First-principles data

At the rev-vdW-DF2 level, ordered PbS$_{0.5}$Se$_{0.5}$(11$\bar{2}$0) surface in R$\bar{3}$m (8.6 Å thick film) shows an electron affinity of 3.47 eV.
According to PBEsol+D3(BJ), the (110) surface of chalcopyrite BeSnAs2 in I-42d (4.0 Å film) has an electron affinity of 4.38 eV.
According to PBEsol, CaGe$_2$(11$\bar{2}$0) surface in P6$_3$mc (8.0 Å thick film) has an electron affinity of 3.81 eV.
As measured, In2O3 (Ia-3) has an electron affinity of 4.5 eV. At the PBE level, corundum-type In$_2$O$_3$(0001) surface in R$\bar{3}$c (9.7 Å thick film) shows an electron affinity of 4.98 eV.
According to SCAN, PbS$_2$Sn(11$\bar{2}$0) surface in R$\bar{3}$m (8.4 Å thick film) has an electron affinity of 3.41 eV.
According to HSE06@PBE, an ultrathin sheet of ordered WSe$_{1.5}$S$_{0.5}$ in Cm (thickness of 2 layers) (remark: doubtful) has an electron affinity of 3.35 eV.
Experimentally, the (110) surface of InSb (F-43m) has an electron affinity of 4.59 eV (single crystal, (110) face, photoelectric threshold minus gap). At the AM05 level, InSb-I(110) surface (14.1 Å thick film) shows an electron affinity of 4.09 eV.
At the revTPSS level, a sheet of 3R-WS2 in R3m (3 layers) (remark: doubtful) shows an electron affinity of 4.01 eV.
At the LDA level, Cu$_2$GaO$_4$Sc(11$\bar{2}$0) surface in P$\bar{3}$m1 (4.6 Å thick film) shows an electron affinity of 3.96 eV.
According to revTPSS, a sheet of GeC has an electron affinity of 2.68 eV.
In the lab, InSe (layered, R3m) shows an electron affinity of 4.45 eV (few layers). According to r2SCAN+D3(BJ), an ultrathin sheet of monoclinic InSe (layer number N = 1) has an electron affinity of 3.59 eV.
At the rSCAN level, an ultrathin sheet of ordered MoSe$_{0.5}$S$_{1.5}$ shows an electron affinity of 4.13 eV.
At the PBE level, As$_2$O$_6$Sr(11$\bar{2}$0) surface in P$\bar{3}$1m (9.8 Å thick film) shows an electron affinity of 4.84 eV.
According to HSE03, an ultrathin sheet of S$_6$Sn$_2$Zr has an electron affinity of 5.52 eV.
According to PBEsol, ordered InP$_{0.5}$As$_{0.5}$(11$\bar{2}$0) surface in P3m1 (4.2 Å thick film) has an electron affinity of 3.62 eV.
At the r2SCAN+rVV10 level, an ultrathin sheet of ordered PtS$_{0.5}$Se$_{1.5}$ in P2/m (layer number N = 1) shows an electron affinity of 4.66 eV.
According to PBEsol+D3, ordered In$_{0.5}$Al$_{0.5}$N(11$\bar{2}$0) surface in P3m1 (9.8 Å thick film) has an electron affinity of 4.20 eV.
According to rev-vdW-DF2, an ultrathin sheet of 2H-Te$_2$W (thickness of 4 layers) has an electron affinity of 3.96 eV.
According to PBE, Al$_2$As$_5$Ga$_2$In(010) surface in Cm (4.1 Å thick film) has an electron affinity of 3.62 eV.
At the PBEsol level, wolframite-type NiO$_4$W(001) surface (4.9 Å thick film) shows an electron affinity of 6.19 eV.
According to HSE06, an ultrathin sheet of ordered SnS$_{1.25}$Se$_{0.75}$ in Pm (layer number N = 1) (remark: doubtful) has an electron affinity of 4.97 eV.
Experimentally, the (110) surface of GaP (F-43m) has an electron affinity of 3.45 eV (single crystal, (110) face, cleaved surface, approximate preliminary value, photoemission). According to PBEsol, the (110) surface of zinc-blende GaP in F-43m (5.8 Å film) has an electron affinity of 5.09 eV.
At the PBE level, the (11-20) surface of InGaNAs in P3m1 (3.7 Å film) shows an electron affinity of 3.83 eV.
According to PBE, the (010) surface of GeHfO4 in P21/m (7.8 Å film) has an electron affinity of 3.06 eV.